In5GaAl2P8 (Fmm2) by revPBE+D3(BJ) → CBM effective mass 0.13 m₀
Sn4Se5S3 (Cm) by PBE → CBM effective mass 0.41 m₀
InGaSSe (R3m, #160) by PBE+D3(BJ) → CBM effective mass 0.12 m₀
InGa5AsSb5 (Cm, #8) by LAK → CBM effective mass 0.03 m₀
Cs4SnPbCl12 (P4/mmm, #123) by PBE+D3(BJ) → CBM effective mass 0.66 m₀
Zn3CdTeSe2S (Cm, #8) by PBE+D3 → CBM effective mass 0.10 m₀
Ga3AlN2P2 (Cm, #8) by r2SCAN+D3(BJ) → CBM effective mass 0.17 m₀
In2SeS (R3m) by LDA → CBM effective mass 0.07 m₀
β-zirconium nitride iodide, freestanding sheet, thickness 1 layer by optB88-vdW → CBM effective mass 0.61 m₀
Sr4SeS3 (Pm-3m, #221) by PBEsol → CBM effective mass 0.39 m₀
Al2SSe (P-6m2, #187) by r2SCAN+D4 → CBM effective mass 0.52 m₀
gamma-indium monoselenide (R3m, #160) by r2SCAN+D4 → CBM effective mass 0.10 m₀ [measured: electron mass 0.138 m_e (gamma polytype, rhombohedral, in the basal plane, cyclotron mass measurement)]
ZnSiO3 (R32) by revPBE+D3 → CBM effective mass 0.31 m₀
Zn6Te2S3Se (Pmm2, #25) by PBEsol → CBM effective mass 0.12 m₀
WMoSTe3 (Pm, #6) by rev-vdW-DF2 → CBM effective mass 0.60 m₀
TlInTe5 (I-4, #82) by SCAN → CBM effective mass 0.20 m₀
indium monotelluride (InTe) (P-6m2, #187), freestanding sheet, 2-layer-thick film by PBE+D3(BJ) (remark: doubtful) → CBM effective mass 0.12 m₀
YGaO3 (R3c, #161) by LDA → CBM effective mass 0.46 m₀
MgZnBr4 (P2/m, #10), freestanding sheet, 2-layer-thick film by PBE+D3 (remark: doubtful) → CBM effective mass 0.35 m₀
Tl2InGaSe4 (I-42m, #121) by RPBE → CBM effective mass 0.39 m₀
InGaS2 (R3m) by vdW-DF → CBM effective mass 0.16 m₀
SnGeSi10 (Cm, #8) by GLLB-SC → CBM effective mass 0.27 m₀
HfWN2O2 (C2/m, #12) by BLYP → CBM effective mass 0.68 m₀
MgZn3SSeTe2 (Pm, #6) by AM05 → CBM effective mass 0.13 m₀